Calculated properties

Li2PtCl6 [Fm-3m]
functional: r²SCAN
calculated minimum vertical band gap: 1.873 eV

tetragonal Pt₄Ni₃PdAu₄In₄ [#107]
functional: TM
remark: doubtful: it includes the strain energy of another functional's geometry
E_form: -0.19 eV per atom

tetragonal TaMn₂In [#123]
functional: PBEsol+SOC
electronic density of states near the Fermi level (within about 0.2 eV): 0.942 states/eV per atom
largest local spin magnetic moment μ_spin: 1.641 μ_B
maximum absolute local orbital moment: 0.035 μ_B

orthorhombic PbHg₂S₂Se [#36]
functional: GGA-PBEsol
E_form: -0.22 eV per atom

orthorhombic LiAgIn₂Se₄ [#40]
functional: SevenNet-0 (machine-learned potential)
K_0: 32 GPa

cubic Nb₃W₅ [#229], -1.2% biaxial strain in the (001) plane
functional: HSE
calculated band gap E_g: 0.00 eV

Ta2Co3Al [Cmmm]
functional: EAM (force field)
frequency of the lowest Γ-point optical mode (negative values denote imaginary frequencies): -68.48 cm^-1

monoclinic ordered K₀.₅Na₀.₅NbO₃ [#8]
functional: HSE
calculated band gap E_g: 3.23 eV

cubic silicon(IV) sulfide (SiS₂) [#205]
functional: RPA@r2SCAN
E_form: -0.33 eV per atom
experimental value: SiS2 (Ibam): formation enthalpy = -250 kJ/mol (298 K, thermochemical tables)

cubic Co₃Si [#221], no spin
functional: optB86b-vdW
electronic density of states near the Fermi level (within about 0.4 eV): 1.588 states/eV per atom
total energy with respect to the ferromagnetically initialised solution: 3.23 meV per Co atom

orthorhombic Ge₃SeTe₂ [#59], -2.4% uniaxial strain along [100]
functional: BEEF-vdW
calculated minimum vertical band gap: 0.756 eV

rhombohedral RbBrF₂ [#166], on the lattice of CsBrF2
functional: GGA-PBEsol
G_VRH: 2.25 GPa
Young's modulus (Voigt–Reuss–Hill average): 5.99 GPa
c11: 10.75 GPa
c12: 2.69 GPa
c13: 3.62 GPa

C8H6N2O2Te4 [P-1], -1% biaxial strain in the (010) plane
functional: r2SCAN+D3(BJ)
longest H–neighbour distance in the first coordination sphere: 1.091 angstrom

monoclinic FeRu₂ [#11]
functional: PET-OMat-S (machine-learned potential)
cell volume per atom: 12.7 Å³ per atom

rocksalt aluminium nitride, +1.5% uniaxial strain along [001]
functional: GGA-PBEsol
m_e*: 0.39 m_0

tetragonal Gd₂Li₂In [#127]
functional: HSE
electronic density of states near the Fermi level (within about 0.2 eV): 0.458 states/eV per atom
spin polarization P close to the Fermi level: -22.76 %
largest local spin magnetic moment μ_spin: 7.530 μ_B

beta-BFO, at 4 GPa
functional: PET-OMat-S (machine-learned potential)
remark: not the ground state
cell volume per atom: 12.1 Å³ per atom
experimental value: BiFeO3 (R3c) at ambient pressure: volume = 12.48 Å³/atom (diffraction)

monoclinic C₈H₄N₂ [#14], at 3 GPa
functional: r2SCAN+D3(BJ)
calculated minimum vertical band gap: 3.000 eV

hexagonal LaSH [#187]
functional: GW (G0W0@HSE06)
calculated band gap E_g: 3.40 eV

monoclinic rubidium hydroselenide (RbHSe) [#11]
functional: r²SCAN
polycrystalline transverse sound velocity: 1.280 km s⁻¹
Debye temperature derived from elastic moduli: 138.2 K

C6H14O5 [C2], at 3 GPa
functional: PET-MAD-S 1.6+D3(BJ) (machine-learned potential)
cell volume per atom: 6.7 Å³ per atom

MnCoLi2 [P4/mmm]
functional: HSE
electronic density of states near the Fermi level (within about 0.2 eV): 0.328 states/eV per atom
spin polarization P close to the Fermi level: -30.35 %
largest local spin magnetic moment μ_spin: 4.191 μ_B

Rb3TcO4 [I-42m], +1% uniaxial strain along [100]
functional: HSE
cell volume per atom: 21.7 Å³ per atom

Tl2MnF4 [I4/mmm]
functional: SevenNet-0 (machine-learned potential)
remark: doubtful: the cell is unstable against strain in DFT
c11: 63.89 GPa
c12: 23.90 GPa
c13: 26.82 GPa
c33: 54.89 GPa
c44: -4.26 GPa

trigonal TiTaFe₄ [#156]
functional: GGA-PBE
net magnetization: 0.00 μB per atom

orthorhombic NiAg₄ [#71]
functional: r²SCAN
Debye temperature derived from elastic moduli: 227.6 K

monoclinic Ag₂HgSiSeTe₃ [#8]
functional: r²SCAN
cell volume per atom: 30.1 Å³ per atom

trigonal TaNbVN₃ [#156], +1.5% biaxial strain in the (0001) plane, other dimensions held
functional: SCAN
electronic density of states near the Fermi level (within about 0.2 eV): 0.099 states/eV per atom

rhombohedral ordered LaAs₀.₈P₀.₂ [#166]
functional: TPSS
electronic density of states near the Fermi level (within about 0.2 eV): 0.099 states/eV per atom

cubic Ba₂LaCoO₆ [#225], +2% biaxial strain in the (001) plane
functional: SCAN
net magnetization: 0.20 μB per atom

cubic Sr₂TiSnO₆ [#225]
functional: r²SCAN
E_form: -2.99 eV per atom

orthorhombic Ti₃CoPd₂Ge₃ [#38], +1% biaxial strain in the (001) plane
functional: PET-OMat-S (machine-learned potential)
cell volume per atom: 15.3 Å³ per atom